DFT results

As measured, Li3NbO4 (C2/m) has a volume of 9.48 Å³/atom (300 K, diffraction). Li3NbO4 in I-42m was studied in MS1, where its volume equals 11.2 Å³/atom.
Within MACE-MPA-0 (machine-learned potential), the molybdenum iron boride MoFe2B4 in Immm, orthorhombic (+2% (001) biaxial strain, out-of-plane dimension fixed) is found to have an energy relative to the unstrained cell of 12.99 meV/atom and a mean in-plane stress, positive in tension of 11.87 GPa.
In experiments on CrB2 (P6/mmm), the volume is 7.82 Å³/atom (diffraction). AlB2-type CrB2 in P6/mmm was studied in OFR2 (remark: doubtful), where its volume equals 7.7 Å³/atom.
Within MACE-MPA-0 (machine-learned potential), Ba2TaGeO6 in P4/mmm is found to have a shear modulus (Hill average) of 69.54 GPa, a Young's modulus (Hill average) of 173.7 GPa, an elastic constant C11 of 243.9 GPa, an elastic constant C12 of 74.85 GPa, an elastic constant C13 of 77.30 GPa and an elastic constant C33 of 132.9 GPa.
Within r2SCAN+rVV10, C2H3P in Cmc21, orthorhombic (remark: doubtful) is found to have a mean electron mass of 1.33 m_e.
Within HSE06, the silver gallium telluride AgGaTe2 in I-42d, tetragonal (+1.5% (001) biaxial strain, out-of-plane dimension fixed) is found to have a mean distance to the nearest neighbour of 2.705 Å, a shortest distance from Te to its first shell of neighbours of 2.663 Å and a longest distance from Te to its first shell of neighbours of 2.834 Å.
Within r²SCAN, the Hf-Cu-Pb compound HfCuPb in Pnma, orthorhombic ((100) plane strained biaxially by -1%) is found to have a lattice constant a of 6.933 Å, a lattice constant b of 3.960 Å, a lattice constant c of 8.368 Å, a density of 12.99 g/cm³, a mean distance to the nearest neighbour of 2.674 Å and a shortest distance from Hf to its first shell of neighbours of 2.807 Å.
Within SevenNet-0 (machine-learned potential), Co2 Ni1 Pt1 Ti2 W2 in Cmmm, orthorhombic ((001) plane strained biaxially by -1%) is found to have an energy relative to the unstrained cell of 2.748 meV/atom and a mean in-plane stress, positive in tension of -3.264 GPa.
Within vdW-DF, S2 Sc3 Te1 in P-3m1, trigonal ((0001) plane strained biaxially by -2.25%) is found to have a calculated band gap of 0.00 eV.
VWCN in P3m1 (+1.6% uniaxial strain along [1-100], other dimensions held) was studied in r²SCAN, where its mean distance to the nearest neighbour equals 2.095 Å, its shortest distance from V to its first shell of neighbours equals 2.023 Å and its longest distance from V to its first shell of neighbours equals 2.208 Å.
PbZn3Se2Te2 in Pmm2 was studied in PBEsol (remark: without LO-TO splitting), where its top optical phonon equals 202 cm-1.
As3 Ga8 Sb5 in R3m, rhombohedral (same cell size and shape as In8As3Sb5) was studied in r²SCAN, where its mean distance to the nearest neighbour equals 2.714 Å and its mean distance from the Ga site to its 4 nearest neighbours equals 2.770 Å.
Within PET-OMat-S (machine-learned potential), the scandium yttrium gallium nitride Sc2Y2GaN5 in R-3m, rhombohedral is found to have a lowest optical phonon at the zone centre (negative if imaginary) of 58.25 cm⁻¹.
Within r²SCAN, the magnesium mercury zinc sulfide Mg2HgZnS4 in I-42m, tetragonal is found to have a calculated smallest direct gap of 2.184 eV.
Within HSE06, the Zr-Ag-Sn compound Zr6AgSn in Pm-3, cubic is found to have a density of states within about 0.2 eV of the Fermi level of 0.404 states/eV per atom.
Within PET-OMat-S (machine-learned potential), Ge1 Mn2 O6 Zn1 in R3, rhombohedral is found to have a shear modulus (Hill average) of 62.01 GPa, a Young's modulus (Hill average) of 162.1 GPa, an elastic constant C11 of 280.6 GPa, an elastic constant C12 of 116.5 GPa, an elastic constant C13 of 74.18 GPa and an elastic constant C33 of 199.5 GPa.
As measured, Co2B (I4/mcm) has an ordered moment of 0.76 μB (tetragonal I4/mcm, for Co, magnetization). the cobalt boride Co2B in I4/mcm, tetragonal was studied in r²SCAN, where its density of states within about 0.2 eV of the Fermi level equals 0.480 states/eV per atom, its spin polarisation near the Fermi level equals -51.69 % and its largest spin moment on one atom equals 1.438 μB.
WPt4Ir3 in I4/mmm was studied in PBEsol, where its density of states within about 0.2 eV of the Fermi level equals 1.036 states/eV per atom.
the barium calcium silver arsenide BaCaAg2As2 in P-3m1, trigonal (-0.75% [11-20] uniaxial strain) was studied in PBEsol, where its volume equals 24.0 Å³/atom.
L12 FePd3 (at 2.5 GPa) was studied in r2SCAN-L (remark: doubtful), where its mean Fermi velocity equals 2.953 10⁵ m/s.
AgZn2GaSe4 in Pm was studied in PET-OMat-S (machine-learned potential), where its bulk modulus equals 50 GPa.
Within r2SCAN+D3(BJ)+SOC, Hf2 S2 Se4 V1 in P-3m1, trigonal is found to have a density of states within about 0.2 eV of the Fermi level of 0.240 states/eV per atom, a largest spin moment on one atom of 1.441 μB and a largest orbital moment on one atom, in size of 0.035 μB.
the scandium indium sulfide Sc2InS in R3m, rhombohedral (shear strain of +2.25% between the [0001] and [1-100] directions) was studied in PBEsol, where its density of states within about 0.2 eV of the Fermi level equals 0.546 states/eV per atom, its mean Fermi velocity equals 3.599 10⁵ m/s, its energy relative to the unstrained cell equals 1.768 meV/atom and its shear stress equals 1.256 GPa.
In the lab, Al (Fm-3m) at ambient pressure shows a volume of 16.60 Å³/atom (diffraction). Al in R-3m, rhombohedral (at 5 GPa) was studied in EAM (force field), where its volume equals 15.4 Å³/atom.
the Co-Pt-Ni compound CoPtNi2 in I-4m2, tetragonal was studied in PET-OMat-S (machine-learned potential), where its lowest optical phonon at the zone centre (negative if imaginary) equals 150.5 cm⁻¹.
Within LDA, Pd9Ni2Au in P4/mmm (at 12 GPa) is found to have a density of states within about 0.4 eV of the Fermi level of 1.478 states/eV per atom, a spin polarisation near the Fermi level of -26.39 % and a largest spin moment on one atom of 0.756 μB.
Within PBEsol, the Cr-Ir compound CrIr7 in Fm-3m, cubic ((111) plane strained biaxially by -1.5%) is found to have a mean in-plane stress, positive in tension of -13.48 GPa.
the hafnium tantalum aluminum carbide Hf3Ta2AlC2 in P3m1, trigonal was studied in LDA, where its density of states within about 0.2 eV of the Fermi level equals 0.593 states/eV per atom.
Experiment gives unstrained SrTiO3 (cubic perovskite, Pm-3m) a band gap of 3.25 eV. Within HSE06, SrTiO3 in P4mm (on the lattice of BaTiO3) is found to have a calculated band gap of 3.35 eV.
Within AM05, Pt4Ag3Sn in I4/mmm (-1.2% biaxial strain in the (110) plane) (remark: doubtful: the k-mesh, or the interpolation on it, may be too coarse) is found to have a density of states within about 0.2 eV of the Fermi level of 0.346 states/eV per atom.
Within rVV10, O in P42/mnm, tetragonal (at 1.5 GPa) is found to have a mean electron mass of 1.37 m_e.
the vanadium nickel silicide VNi3Si2 in P-6m2, hexagonal was studied in PBEsol, where its energy of formation equals -0.35 eV/atom.